When a (11-20)-oriented ordered Cd0.5Zn0.5Se surface (space group P3m1) (8.3 Å film) is calculated with DFT-LDA, the theoretical electronic band gap is 1.8 eV. Experimentally, bulk Cd0.5Zn0.5Se (alloy, F-43m) has a band gap of 2.1 eV (experimental value quoted from Adachi's 2009 compilation). When ordered MgGe0.5Si0.5N2 (space group P2_1) is calculated with HSE06@PBE, the theoretical electronic band gap is 4.9 eV. When LaGd3Pt4Bi4 (space group P-43m) is calculated with DFT (PBE), the theoretical electronic band gap is 0.0 eV. When a (110)-oriented zinc blende Si0.5Sn0.5 surface (10.7 Å film, hydrogen-capped) is calculated with DFT (PBE), the theoretical electronic band gap is 1.0 eV.